1. GaAl3N2P2 [P3m1]: PBEsol+D3(BJ) (remark: doubtful: it includes the strain energy of another functional's geometry) formation energy -0.59 eV per atom
2. orthorhombic La₂GeS₅ [Pbam]: HSE06 (remark: doubtful: it includes the strain energy of another functional's geometry) formation energy -1.58 eV per atom
3. trigonal Ti₂N [P-31m]: r2SCAN+D3(BJ) formation energy -1.45 eV per atom [lab value: Ti2N (P42/mnm): formation enthalpy -397.4 kJ/mol (handbook value quoted as experimental)]
4. hexagonal La₂RhPtP₂ [P-6m2]: r2SCAN formation energy -1.48 eV per atom
5. ZrTeS4 [P2/m]: r2SCAN+D3(BJ) formation energy -0.94 eV per atom
6. Ba4AsBr5 [Immm]: r2SCAN formation energy -2.35 eV per atom
7. RuIr2Co2 [R-3m]: r2SCAN formation energy 0.13 eV per atom
8. tetragonal TiMoCu [P4/nmm]: MACE-MPA-0 (machine-learned potential) formation energy -0.16 eV per atom